Simulation summary

HISS+SOC run on TaTiVN3 (P3) finished: computed VBM–CBM gap = 0.0 eV
HISS run on WPd3 (I4/mmm), +2% strain applied along the [110] axis finished: computed VBM–CBM gap = 0.0 eV
HSE06 run on Cd3ZnS2Te2 (P3m1), at 4.5 GPa finished: computed VBM–CBM gap = 1.0 eV
LDA run on full-Heusler NbFe2Al (Fm-3m), (110)-plane biaxial strain: +1% finished: computed VBM–CBM gap = 0.0 eV
TPSSh run on tribarium tungstate (R-3) finished: computed VBM–CBM gap = 4.1 eV
HSE06 run on Cu2CdGeSSe3 (Cm), at 2 GPa finished: computed VBM–CBM gap = 1.2 eV
HSE06 run on LaPbO2Br (I4mm), ε_biax = +2% in the (001) plane, all other strains zero finished: computed VBM–CBM gap = 3.8 eV
rMS-RPBEl run on HZO (P-4m2), 1:1 superlattice finished: computed VBM–CBM gap = 4.6 eV
PBEsol+DMFT run on Ca2ScRuO6 (Fm-3m) (remark: not the ground state) finished: computed VBM–CBM gap = 0.8 eV
HSE06+D3(BJ) run on sulfuric acid (C2/c) finished: computed VBM–CBM gap = 8.4 eV
LAK run on MgTiRuIr (Imm2) finished: computed VBM–CBM gap = 0.0 eV
LAK run on TaWS2Se2 (P3m1) finished: computed VBM–CBM gap = 0.0 eV
r2SCAN0 run on PbSnSSe (Cm) finished: computed VBM–CBM gap = 2.2 eV
HSE06 run on ErSF (P4/nmm) (remark: not the ground state) finished: computed VBM–CBM gap = 0.0 eV
HISS run on Lu2RuAgC (P4/mmm) finished: computed VBM–CBM gap = 0.0 eV
r2SCAN run on AgAlSe2 (P3m1) finished: computed VBM–CBM gap = 1.5 eV; vs measured: AgAlSe2 (chalcopyrite, I-42d): band gap = 2.55 eV
RS-DDH+SOC run on BiNbO4 (Pbcn), on the lattice of BiVO4 finished: computed VBM–CBM gap = 3.4 eV; vs measured: unstrained BiNbO4 (Pnna): band gap = 3.08 eV (powder, diffuse reflectance)
r2SCAN run on BiSbNb2O8 (Cm) finished: computed VBM–CBM gap = 2.3 eV
HSE12s run on AlSiCN (P3m1), (11-20)-plane biaxial strain: +1.5% finished: computed VBM–CBM gap = 4.3 eV
rev-vdW-DF2 run on GaMg2Ge (R3m) finished: computed VBM–CBM gap = 0.0 eV
r2SCAN+rVV10 run on AgNi (Pm-3m) finished: computed VBM–CBM gap = 0.0 eV
QSGW run on Na2AsF5 (I4mm) finished: computed VBM–CBM gap = 9.7 eV
r2SCAN run on Cs5HBr3F (Cm) finished: computed VBM–CBM gap = 3.5 eV
rVV10 run on Zr2SSe2Te (Cm) finished: computed VBM–CBM gap = 0.0 eV
M06-2X run on Zr2N2O (I4/mmm) finished: computed VBM–CBM gap = 5.4 eV
HSE06 run on Ba2PdLi (R3m) finished: computed VBM–CBM gap = 0.0 eV
DD-RSH-CAM run on Al3GaN4 (P-43m) finished: computed VBM–CBM gap = 5.4 eV; vs measured: Al0.75Ga0.25N (alloy, wurtzite, P63mc): band gap = 5.25 eV (film, 300 K, deep-UV photoluminescence)
PBEsol run on Ir2AgZn3 (Cmmm) finished: computed VBM–CBM gap = 0.0 eV
HSE06 run on HfAgPtPd (Pmmm) finished: computed VBM–CBM gap = 0.0 eV
r2SCAN+D3(BJ) run on Zr2TiS3H3I3 (Cm) finished: computed VBM–CBM gap = 1.4 eV
PBEsol run on NbAg4 (I4/m), ε_biax = -3% in the (001) plane, all other strains zero finished: computed VBM–CBM gap = 0.0 eV
HISS run on ZrTiGe (P-62m) finished: computed VBM–CBM gap = 0.0 eV